Calculated properties

With SevenNet-0 (machine-learned potential), we obtain for hexagonal CoPt$_5$ in #189 a cell volume per atom of 15.1 A^3/atom.
Calculations on orthorhombic CoPtMn in #44 with LDA (remark: doubtful) yield an electronic DOS in a window of about ±0.2 eV centered on the Fermi energy of 1.235 states/eV per atom, a ⟨v$_F$⟩ of 3.012 10⁵ m/s, a spin polarisation in the vicinity of the Fermi level of 33.97 % and a maximum atom-resolved spin moment of 1.772 μB.
With r2SCAN, we obtain for SrCu2S2 in P-3m1 an E$_{form}$ of -1.10 eV per atom.
Calculations on Ti3Ta3Al2C4 in P3m1 with LDA yield a theoretical VBM–CBM gap of 0.00 eV.
With HSE06, we obtain for tetragonal Ga$_4$GeBi$_2$Se in #121 an electronic DOS in a window of about ±0.2 eV centered on the Fermi energy of 0.012 states/eV per atom.
Calculations on orthorhombic PbCd$_2$S$_3$ in #44 with PBEsol yield an average electron effective mass of 0.63 m_0.
Calculations on trigonal BaLaSi$_2$Ge$_2$ in #164 with PBEsol yield a cell volume per atom of 23.8 A^3/atom.
With r2SCAN, we obtain for trigonal Ba$_3$HfTiSnO$_9$ in #156 a calculated density of 7.242 g/cc, an average nearest-neighbor distance of 2.192 Å, an a of 5.796 Å, a lattice constant c of 7.103 Å, an average distance from Sn to its 6 nearest neighbors of 2.074 Å and an average distance from Ti to its 6 nearest neighbors of 1.991 Å.
Calculations on SnAs3 in Pmm2 with WC yield an electronic DOS in a window of about ±0.4 eV centered on the Fermi energy of 0.393 states/eV per atom.
Calculations on tetragonal Rb$_2$CaBr$_2$I$_2$ in #139 with rev-vdW-DF2 yield a cell volume per atom of 41.8 A^3/atom.
Calculations on trigonal ordered PtS$_{0.5}$Se$_{1.5}$ in #164 with BEEF-vdW (remark: doubtful: it relaxed to a cell whose proportions differ from the given one's by over 8%) yield a cell volume per atom of 23.6 A^3/atom.
When VPt (P4/mmm) is measured, the volume is 14.08 Å³/atom (diffraction). With PBEsol, we obtain for B19 VPt in Pmma a cell volume per atom of 13.8 A^3/atom.
With AM05, we obtain for Ti6AuTe2 in #189 (remark: doubtful: the average over energy may be far from the value at the Fermi level itself, and can even change the other way) an electronic DOS in a window of about ±0.2 eV centered on the Fermi energy of 0.859 states/eV per atom.
With PBEsol, we obtain for hexagonal La$_2$PtPdP$_2$ in #187 a minimum optical phonon frequency ω$_{min}$ at the Γ point (imaginary modes negative) of 44.50 cm⁻¹.
With HSE06, we obtain for monoclinic Ti$_3$WAl$_4$ in #5 (remark: doubtful: it includes the strain energy of another functional's geometry) an E$_{form}$ of -0.27 eV per atom.
Calculations on cubic ZrAgIn in #216 with PBEsol yield a G$_{Hill}$ of 43.72 GPa, a Young's modulus (Voigt–Reuss–Hill average) of 115.0 GPa, an elastic stiffness c11 of 151.7 GPa, an elastic stiffness c12 of 79.35 GPa, an elastic stiffness c44 of 49.63 GPa and a Voigt-Reuss-Hill Poisson ratio ν$_{VRH}$ of 0.315.
With HSE06+D3(BJ), we obtain for rhombohedral MgVI$_4$ in #166 (ε_[11$\bar{2}$0] = +3.6%, uniaxial) (remark: doubtful: the k-points may have missed a band edge, or a crossing of bands) a theoretical VBM–CBM gap of 3.48 eV.
Calculations on rhombohedral BiTlF$_6$ in #148 with r2SCAN (remark: doubtful: it relaxed to a cell whose proportions differ from the given one's by over 8%) yield a minimum optical phonon frequency ω$_{min}$ at the Γ point (imaginary modes negative) of 60.91 cm⁻¹, an average electronic part of the relative permittivity of 2.899 and a direction-averaged n(0) of 1.703.
With r2SCAN, we obtain for monoclinic ordered GaAs$_{0.2}$Sb$_{0.8}$ in #8 an average of the 4 shortest interatomic distances from the Ga site of 2.617 Å.
With TASK, we obtain for ScGe2TaO6 in Amm2 a directionally averaged hole effective mass (harmonic mean) of 0.901 m_0.
Calculations on tetragonal Ag$_5$InGe in #123 with WC (remark: doubtful: it includes the strain energy of another functional's geometry) yield an E$_{form}$ of 0.08 eV per atom.
With HISS, we obtain for cubic ScNi$_4$In in #216 a theoretical VBM–CBM gap of 0.00 eV.
With AM05, we obtain for orthorhombic Sc$_3$NiCu$_2$ in #65 (+3% (001) biaxial strain) an electronic DOS in a window of about ±0.2 eV centered on the Fermi energy of 0.745 states/eV per atom.
With LDA, we obtain for orthorhombic ordered Cd$_{0.6}$Zn$_{0.4}$Se$_{0.4}$Te$_{0.6}$ in #44 an E$_{form}$ of -0.44 eV per atom.